Computed values

Formula & Symmetry & System & Functional & Remark & Result & experiment \\
\hline
(10-10)-oriented ZrTi2N3 surface & P-3m1 & 10.6 Å slab & PW91 & - & work function 3.5 eV & - \\
(001)-oriented clinopyroxene magnesium metagermanate surface & C2/c & 5.1 Å slab & PBE+D3(BJ) & - & conduction band minimum below the vacuum level 3.8 eV & - \\
Be3Ni & I4/mmm & - & DFT-r2SCAN & - & electronic DOS in a window of about ±0.2 eV centered on the Fermi energy 0.231 states/eV per atom; Fermi-surface average of vF 7.215 10⁵ m/s & - \\
TaNb3N4 & P-6m2 & neutral Nb vacancy (site 2 of 2), 32-atom cell & DFT-PBEsol & - & mean outward NN displacement Δr around the defect 0.082 Å; maximum atomic displacement in the host lattice 0.142 Å & - \\
TiTaSi4 & Amm2 & - & r2SCAN+SOC & - & electronic DOS in a window of about ±0.2 eV centered on the Fermi energy 0.405 states/eV per atom & - \\
BST50 (BaSrTi2O6) & Pmm2 & titanium-site iron (site 1 of 2), 1 out of 8 & DFT-PBEsol & doubtful: the cell isn't fully relaxed & total magnetic moment per cell 2.222 Bohr magnetons; maximum local spin moment 1.837 Bohr magnetons & - \\
manganese aluminum boride MAB phase & - & - & MACE-MPA-0 (machine-learned potential) & - & volume 9 A^3/atom & volume 9.35 Å³/atom (diffraction) \\
tantala (Ta2O5) & Cmmm & (010) face, 13.1 Å slab & DFT-r2SCAN & - & ionization potential 5.9 eV & - \\
(11-20)-oriented AlBNAs surface & R3m & 6.5 Å slab & HSE06@PBE & - & calculated Eg^dir 2.058 eV & - \\
(001)-oriented m-hafnia surface & - & 7.9 Å slab & DFT-PBE & - & ionization potential 7.1 eV & - \\
ZnGeNAs & P3m1 & neutral missing germanium atom, supercell size: 36 atoms & DFT-PBE & doubtful: the moment doesn't fit the electron count, so bands are partly filled on this k-mesh & total magnetic moment per cell 1.658 Bohr magnetons; maximum local spin moment 0.581 Bohr magnetons & - \\
AgPb4O4Cl & P4/n & sheet, 2-layer & rev-vdW-DF2 & - & ionization potential 5.7 eV & - \\
cubic Laves phase SrPd2 & Fd-3m & - & DFT-r2SCAN & - & crystal density 8.193 g/cc; average distance from each atom to its closest neighbor 2.942 Å; cell length a 7.868 Å; average distance between Pd and its 6 nearest neighbours 2.782 Å & density 8.474 g/cm³ (Cu2Mg type (C15)), a = 7.8 Å (Cu2Mg type (C15), X-ray diffraction) \\
GeSiS4 & I-4 & neutral Si interstitial, 30-atom cell, from the pure elements & PBE+D3(BJ) & doubtful: it includes the strain energy of another functional's geometry & defect formation energy 1.7 eV & - \\
(001)-oriented rutile vanadium dioxide surface & P42/mnm & 5.7 Å slab & DFT-PBE & - & electronic DOS in a window of about ±0.2 eV centered on the Fermi energy 0.484 states/eV per atom; electron spin polarization in an energy window around EF 99.96 %; maximum local spin moment 0.841 Bohr magnetons & - \\
NbWSe2Te2 & P3m1 & tellurium-site chlorine (site 1 of 4), 1 out of 12 & PBE+D3(BJ) & - & substitutional energy 0.0 eV & - \\
(11-20)-oriented In2GaAs3 surface & P3m1 & 8.4 Å slab & HSEsol & - & conduction band minimum below the vacuum level 3.8 eV & - \\
NbSSe & R3m & sheet, 4 layers & PBE+D3(BJ) & - & electronic DOS in a window of about ±0.2 eV centered on the Fermi energy 0.889 states/eV per atom & - \\
ordered Mg0.25Zn0.75O & R-3m & - & DFT-PBE & - & volume 10 A^3/atom & - \\
1T-titanium diselenide & - & sheet, 3-layer & PBE+D3(BJ) & - & cleaving energy 0.6 J/m² & - \\
Al2SbAs & P-4m2 & - & PBE0 & - & calculated E_gap 2.1 eV & - \\
(100)-oriented Ir2B3 surface & C2/m & 10.5 Å slab & PET-MAD-S 1.6 (machine-learned potential) & - & specific surface energy 1.4 J/m² & - \\
GeBiInTe4 & R3m & sheet, number of layers: 1 & HSEsol & doubtful & ionization potential 5.4 eV & - \\
SnMoS2Se2 & Pm & sheet, number of layers: 1 & r2SCAN+rVV10 & - & electronic DOS in a window of about ±0.2 eV centered on the Fermi energy 0.304 states/eV per atom & - \\
YScInN3 & Imm2 & (010) surface, 7.0 Å film & optB88-vdW & - & calculated Eg^dir 1.428 eV & - \\
Y2Al2GeSi & C2/m & germanium-site arsenic, 16.7% As-doped & DFT (LDA) & - & electronic DOS in a window of about ±0.4 eV centered on the Fermi energy 0.295 states/eV per atom & - \\
Na2H6SeSO10 & P1 & - & r2SCAN+D4 & - & ΔHf -1.3 eV/atom & - \\
molybdenum tetraboride (MoB4) & Immm & (110) face, 5.1 Å slab & DFT-PBE & - & specific surface energy 2.0 J/m² & - \\
Hf2ZrSe6 & C2/m & - & rev-vdW-DF2 & - & calculated E_gap 0.2 eV & - \\
InGaSc3AlN6 & Cm & - & PET-OMat-S (machine-learned potential) & - & ΔHf -1.1 eV/atom & - \\
YCu & - & (110) film, thickness: approx. 7 Å & DFT-PBE & - & work function 3.2 eV & - \\
beta-AlGaO3 & C2/m & - & AM05 & - & volume 10 A^3/atom & - \\